DFT results

We ran PET-OMat-S (machine-learned potential) on Ti2SiGe (space group Pmmm) (+1% biaxial strain in the (001) plane, other dimensions held) and found that its strain energy is 3.248 meV per atom and its average in-plane stress (σ_xx + σ_yy)/2 (tensile > 0) is 3.324 GPa.

We ran LDA on Nb4CN3 (space group Cmmm) (on the lattice of Hf4CN3) and found that its electronic DOS in a window of about ±0.2 eV centered on the Fermi energy is 0.451 states/eV per atom.

We ran optB86b-vdW on NaMgPO3 (space group Cmcm, #63) (remark: doubtful) and found that its electronic DOS in a window of about ±0.4 eV centered on the Fermi energy is 0.617 states/eV per atom.

When NaSnSb (space group P4/nmm, #129) is calculated with PBEsol, the softest optical mode frequency at q = 0 (negative if unstable) is 45.63 1/cm.

We ran PBEsol on EuSrNF (space group R3m, #160) and found that its calculated VBM–CBM gap is 0.00 eV.

When CoAu2InSn (space group P3m1, #156) is calculated with PBE, the electronic DOS in a window of about ±0.2 eV centered on the Fermi energy is 0.889 states/eV per atom, the spin polarisation of the electronic states near the Fermi level is -55.34 % and the maximum site-projected spin moment is 1.641 Bohr magnetons.

When CrN (space group P63mc) is calculated with PBEsol, the V/N is 7.9 Å3/atom. When CrN (Fm-3m) is measured, the volume is 8.92 Å³/atom (diffraction).

When LiZnPSe4 (space group I-4, #82) is calculated with mBJ, the conduction-band effective mass is 1.10 m_e.

When ordered KBr0.75Cl0.25 (space group Pm-3m, #221) is calculated with PBEsol+D3, the calculated lowest direct band-gap energy E_dir is 4.534 eV.

We ran r²SCAN on TaNbO4 (space group Pmmm) (at 3 GPa) and found that its V/N is 11.7 Å3/atom.

We ran optB88-vdW on B2 MgPd and found that its electronic DOS in a window of about ±0.2 eV centered on the Fermi energy is 0.408 states/eV per atom.

We ran PBEsol on ordered Ge0.5Si0.5O2 (space group C222_1, #20) ((010) plane strained biaxially by +0.5%) and found that its strain energy is 0.127 meV per atom and its average in-plane stress (σ_xx + σ_yy)/2 (tensile > 0) is 0.217 GPa.

When ordered InTe0.5Se0.5 (space group Cm, #8) ((001) plane strained biaxially by -3.6%) is calculated with PBE0@PBE, the calculated lowest direct band-gap energy E_dir is 2.070 eV.

When TaV4N5 (space group P-6m2, #187) is calculated with MS2 (remark: doubtful), the electronic DOS in a window of about ±0.2 eV centered on the Fermi energy is 0.099 states/eV per atom.

We ran LDA+SOC on ordered W0.5Mo0.5Te2 (space group P-6m2, #187) (+1.5% (0001) biaxial strain, out-of-plane dimension fixed) (remark: doubtful) and found that its conduction-band effective mass is 0.50 m_e.

When Na3PS4 (space group I-43m) (+3% uniaxial strain along [111]) is calculated with PET-MAD-S 1.6+D3(BJ) (machine-learned potential), the V/N is 20.5 Å3/atom. Experimentally, unstrained Na3PS4 (P-421c) has a volume of 21.44 Å³/atom (300 K, diffraction).